Computed values

PET-MAD-S 1.6 (machine-learned potential) gives YAgSSe in R-3m a lowest optical-branch frequency at the BZ center (negative for an imaginary mode) of 49.10 cm-1.
PET-OMAD-S (machine-learned potential) gives intermetallic TaNb2Au6In3 in Cmmm a volume per atom of 18 Å3/atom.
PBEsol predicts that silver aluminum selenide (AgAlSe2) in R-3m (remark: without LO-TO splitting) has a highest phonon wavenumber at q = 0 (without LO–TO splitting) of 341 cm-1.
r2SCAN predicts that silver aluminate (AgAlO2) in P6_3/mmc (uniaxial strain ε = +1.5% along [1-100]) has a volume per atom of 11 Å3/atom. In experiments on unstrained AgAlO2 (P63/mmc), the volume is 11.09 Å³/atom (diffraction).